## CTa2Ti in #129
GGA-PBEsol results
computed band-gap energy: 0.00 eV

## R-3m Bi2Te2Se(0001) on P4mm PbTiO3(100)
r2SCAN+rVV10 with HSE06 band edges results
hole barrier from Bi2Te2Se into PbTiO3: 0.285 eV
electron barrier from PbTiO3 into Bi2Te2Se: -2.28 eV

## Ge0.75Si0.25/Ge0.0625Si0.9375 interface, (001) orientation, at the in-plane lattice constant of Si
HSE06 + spin-orbit coupling results
electron barrier from Ge0.75Si0.25 into Ge0.0625Si0.9375: -0.255 eV
hole barrier from Ge0.75Si0.25 into Ge0.0625Si0.9375: 0.720 eV
computed energy gap of Ge0.75Si0.25: 0.608 eV
computed energy gap of Ge0.0625Si0.9375: 1.07 eV

## R-3c Ni3C(10-14) on Fm-3m Li3Sb(110)
r2SCAN+rVV10 results
shortest interatomic distance across the interface: 2.22 angstrom
interfacial dipole: 0.825 eV

## PTi3(150) surface in #82
r²SCAN results
surface energy: 2.22 J/m²

## LiN3Si2 in #144
GW (G0W0@r2SCAN) results
computed band-gap energy: 7.44 eV
experiment: LiN3Si2 (Cmc21): band gap 6.4 eV (powder)

## Zn2V2O7 (110) on triclinic HfZrO4 (110) [baddeleyite (110)]
r2SCAN+rVV10 results
separation work: 1.56 J/m²
shortest interatomic distance across the interface: 1.90 angstrom
interfacial dipole: 1.00 eV

## Tl2Ge2O7 in Imma
HSE06 with spin-orbit coupling where it matters results
electron effective mass: 0.18 m_0